Simulation summary

formula & symmetry & case & theory & remark & result & expt. \\
\hline
orthorhombic Fe$_7$Co & Immm & +1% (001) biaxial strain & PBEsol & - & a-axis lattice constant 2.826 Å; b 3.987 Å; c-axis lattice parameter 15.71 Å; crystal density 8.437 g/cm^3; average nearest-neighbor distance 2.415 Å; minimum first-shell coordination distance d$_{min}$ of Fe 2.413 Å & - \\
WMoSe4 & P-6m2 & +0.8% biaxial strain in the (0001) plane & LDA & - & hole effective mass (harmonic mean over directions) 0.832 m_0; strain-induced change in total energy 1.637 meV per atom; average of the two in-plane principal stresses (tension taken as positive) 1.877 GPa & - \\
HfTiO4 & P-4m2 & at 3 GPa & PBEsol & doubtful & electron effective mass m* 1.01 m_0 & - \\
tetragonal BaCaTi$_2$O$_6$ & P4/mmm & +0.5% (001) biaxial strain & HSE06+D3(BJ) & - & calculated E$_{gap}$ 3.31 eV & - \\
gamma-Ca2SiO4 & Pnma & -1.2% biaxial strain in the (010) plane & rigid-ion Morse (force field) & - & mean atomic volume 13.7 Å³/atom & unstrained Ca2SiO4 (Pnma): volume = 13.81 Å³/atom (diffraction) \\
monoclinic InS (indium monosulfide) & C2/m & - & CHGNet 0.3.0+D3(BJ) (machine-learned potential) & doubtful: it relaxed to a cell whose proportions differ from the given one's by over 8%; without LO-TO splitting & top zone-centre optical mode 178 cm-1 & InS (Pnnm): highest zone-centre phonon = 317.6 cm⁻¹ (single crystal, 300 K, Raman scattering) \\
InBr (indium(I) bromide) & - & two-dimensional structure & WC & - & hole effective mass (harmonic mean over directions) 0.480 m_0 & - \\
tetragonal La$_3$FeAl$_2$O$_9$ & P4/mmm & at p = 8 GPa & PBEsol & - & a-axis lattice constant 3.742 Å; c-axis lattice parameter 11.27 Å; crystal density 7.059 g/cm^3; average nearest-neighbor distance 2.022 Å; minimum first-shell coordination distance d$_{min}$ of Al 1.858 Å; longest Al bond length in the first coordination shell 1.871 Å & - \\